Computed values

According to optB86b-vdW, KTl3Te2SeS (P21) has an E_form of -0.41 eV atom⁻¹. According to HSE, ZnSi5As2 (P-4m2) has an E_form of -0.10 eV atom⁻¹. At the r²SCAN level, BaCaSi (Pnma) shows an E_form of -0.54 eV atom⁻¹. At the r²SCAN level, Li5Tl2 (R-3m) shows an E_form of -0.27 eV atom⁻¹. At the r2SCAN+rVV10 level, NaSc3S4 (R-3m) shows an E_form of -2.10 eV atom⁻¹. At the r²SCAN level, HgGa2SiAs4 (I-4) shows an E_form of -0.22 eV atom⁻¹. At the r²SCAN level, ZnPt3O7 (Pmn21) shows an E_form of -0.76 eV atom⁻¹. According to r²SCAN, K2Na9LiAl2As6 (P1) has an E_form of -0.62 eV atom⁻¹. At the r²SCAN level, Hf3InB4 (P-6m2) shows an E_form of -0.88 eV atom⁻¹. At the HSE level, LiWRuRh (F-43m) shows an E_form of -0.26 eV atom⁻¹. According to r²SCAN, YCoTe (F-43m) has an E_form of -0.71 eV atom⁻¹. According to r²SCAN, HfPd2Au3 (P4/mmm) has an E_form of -0.46 eV atom⁻¹. At the r2SCAN+rVV10 level, NaLiSn2Br3Cl3 (R3) shows an E_form of -1.37 eV atom⁻¹. In the lab, Nb2N (phase not stated) shows a formation enthalpy of -0.873 eV/atom (298 K). According to r²SCAN, diniobium nitride (Nb2N) (Pbcn) has an E_form of -1.05 eV atom⁻¹. As measured, LiCuO (I4/mmm) has a formation enthalpy of -391.1 kJ/mol (powder, 298 K, HCl solution calorimetry at room temperature). According to r2SCAN+U, LiCuO (I4/mmm) has an E_form of -1.37 eV atom⁻¹. According to r²SCAN, ZrRhSb (F-43m) has an E_form of -1.14 eV atom⁻¹. According to r2SCAN+U, Rb2CoO4 (Pnma) has an E_form of -1.10 eV atom⁻¹. At the HSE06+D3 level, ZnIn2SiSb4 (I-42m) shows an E_form of -0.02 eV atom⁻¹. According to r²SCAN, LiMgHfB6 (P-6m2) has an E_form of -0.43 eV atom⁻¹. According to r²SCAN, aluminum monosulfide (AlS) (P2/m) has an E_form of -1.00 eV atom⁻¹. At the r²SCAN level, Ca4YScN4 (R3m) shows an E_form of -1.22 eV atom⁻¹. At the r²SCAN level, La2Rh2O7 (Fd-3m) shows an E_form of -2.22 eV atom⁻¹. At the GGA-PBEsol level, MgSi10C10 (P3m1) shows an E_form of -0.23 eV atom⁻¹. At the GGA-PBEsol level, MoRe3O8 (P2) shows an E_form of -1.70 eV atom⁻¹.